At the r2SCAN+rVV10 level, Ag$_{3}$AsSe$_{3}$(11-20) with a MgF$_{2}$(110) overlayer shows a work of separation of 0.362 J/m², a shortest distance across of 2.43 Å and an interface dipole of -0.0182 eV.
According to r2SCAN+rVV10, Zr(0001) with a Pd$_{3}$Sn(111) overlayer has a work of separation of 3.82 J/m², a shortest distance across of 2.62 Å and a contact potential of 0.373 eV.
At the a dielectric-dependent hybrid + spin-orbit coupling level, a Ba$_{0.5}$Ca$_{0.5}$Hf$_{0.25}$Sn$_{0.75}$O$_{3}$/KNbO$_{3}$ heterostructure grown on KTa$_{0.5}$Nb$_{0.5}$O$_{3}$(001) (remark: this method failed a lab check: barrier for electrons) shows an electron barrier from the first layer into the second of -1.74 eV.
According to r2SCAN+rVV10, In$_{2}$Ge$_{2}$O$_{7}$(010) with a Gd$_{3}$NbO$_{7}$(111) overlayer has a work of separation of 2.06 J/m² and a shortest distance across of 2.08 Å.
At the r2SCAN with HSE06 band edges level, Cd on Ge(110) shows an electron barrier of 0.687 eV and a hole barrier of -0.0340 eV.
According to r2SCAN+rVV10, GaAs(100) with an AgCuS(010) overlayer has a shortest distance across of 2.32 Å.
At the r2SCAN level, La$_{2}$Ir$_{2}$Si [C2/c, No. 15] shows a density of 10.55 g/cm³, an energy above competing phases of 56 meV/atom, a cohesive energy of 6.28 eV/atom and a states at Fermi level of 0.59 per eV per atom.
According to r2SCAN+rVV10 with HSE06 band edges, Fm-3m NaH(100) on Fd-3m Ge(111), fit 3 has a valence offset (film less substrate) of -2.75 eV and a conduction offset (film less substrate) of 1.47 eV.
At the LDA level, BiTe [P-3m1] shows a volume of 32.8 Å³ per atom. Experimentally, BiTe (P-3m1) has a volume of 33.94 Å³/atom (diffraction).
At the r2SCAN level, the (116) surface of Pr2InH2 [I4/mmm] shows a work function of 2.89 eV.
According to r2SCAN+rVV10 with HSE06 band edges, the TiCoSb(110)/B$_{2}$O$_{3}$(01-11) interface has a valence offset (film less substrate) of 4.21 eV and a conduction offset (film less substrate) of -2.91 eV.
According to r2SCAN+rVV10, NbSe$_{2}$Cl$_{2}$ (2L) has a normal stiffness of 44.1 GPa/nm, a shear stiffness of 12.7 GPa/nm and a gap between the layers' outermost nuclei of 2.22 Å.
According to r2SCAN, the Ir/CdZnTe$_{2}$(110) interface has an interface energy of 1.43 J/m².
According to r2SCAN+rVV10, BaNb$_{2}$O$_{6}$(010) with a Cu(100) overlayer has a shortest distance across of 1.97 Å and an interface dipole of 0.717 eV.
At the HSE06 with spin-orbit coupling where it matters, over all directions level, AlGeSe [R-3m] shows an electron effective mass of 0.54 electron masses.
According to r2SCAN, the Ni$_{2}$Ge/Ge(111) interface has an interface energy of 0.427 J/m².
According to r2SCAN+rVV10, V$_{2}$AlC(0001) with a NbO(100) overlayer has a work of separation of 4.46 J/m², a shortest distance across of 2.23 Å and a contact potential of -1.83 eV.
At the r2SCAN+rVV10 with HSE06 band edges level, the K$_{2}$SiF$_{6}$(110)/YScO$_{3}$(001) interface shows a valence offset (film less substrate) of -5.00 eV and a conduction offset (film less substrate) of -1.10 eV.
According to r2SCAN+rVV10 with HSE06 band edges, the Cu$_{2}$O(110)/CdZnTe$_{2}$(001) [zincblende (100)] interface has a valence offset (film less substrate) of -0.0232 eV and a conduction offset (film less substrate) of 0.400 eV.
According to r2SCAN+rVV10 with HSE06 band edges, the CaF$_{2}$(111)/KPrTe$_{2}$(0001) interface (remark: 4f levels left out) has a valence offset (film less substrate) of -6.90 eV and a conduction offset (film less substrate) of 0.988 eV.
At the r2SCAN+rVV10 with HSE06 band edges level, a bilayer with PbI$_{2}$ on top of BiOI shows an electron barrier from the lower sheet into the upper of 0.503 eV.
According to HSE06 + spin-orbit coupling, an In$_{0.75}$Al$_{0.25}$As$_{0.875}$Sb$_{0.125}$/AlSb$_{0.875}$As$_{0.125}$ heterostructure grown on In$_{0.875}$Ga$_{0.125}$As(001) has an electron barrier from the first layer into the second of 0.972 eV, a hole barrier from the first layer into the second of -0.182 eV, a theoretical first layer's gap of 0.624 eV and a theoretical second layer's gap of 1.41 eV.
According to r2SCAN+rVV10 with HSE06 band edges, Fm-3m TaN(100) on Fm-3m Na2Se(111), fit 2 (remark: this method failed a lab check: a barrier's change between two metals on one substrate) has an electron barrier of 0.385 eV and a hole barrier of 2.56 eV.
At the r2SCAN+rVV10 level, Ge(100) with a RbCaF$_{3}$(100) overlayer shows a work of separation of 0.405 J/m², a shortest distance across of 1.99 Å and an interface dipole of -1.97 eV.